First-principles data

Task: estimate the HSE06 result for RbCu2VS4 [Ama2].
Answer: theoretical least direct gap 2.23 eV and theoretical band gap with spin-orbit coupling 2.14 eV
In the lab, it shows a band gap of 1.45 eV (optical measurement).

Task: estimate the HSE06 result for TlAl3(BO3)4 [R32].
Answer: theoretical least direct gap 3.46 eV

Q: What does HSE06 give for CsRb(SH)(SeH) [P21]?
A: The theoretical least direct gap is 4.06 eV and the theoretical band gap with spin-orbit coupling is 3.99 eV.

Q: What does HSE06 give for KBa7Bi2SbTe3 [P1]?
A: The theoretical least direct gap is 1.72 eV and the theoretical band gap with spin-orbit coupling is 1.36 eV.

Task: estimate the HSE06 result for BeSiAs2 [Pca21].
Answer: theoretical least direct gap 1.71 eV, theoretical band gap with spin-orbit coupling 1.55 eV, density 4.12 g/cm³ and energy above competing phases 5 meV/atom

Q: What does HSE06 give for AlTiO3F [P42/m]?
A: The theoretical least direct gap is 4.01 eV.

Task: estimate the HSE06 result for LaLuSe3 [Cmcm].
Answer: theoretical least direct gap 1.66 eV and theoretical band gap with spin-orbit coupling 1.05 eV

Task: estimate the HSE06 result for Bi6ThTcO8(NO3)8 [Cm].
Answer: theoretical least direct gap 2.53 eV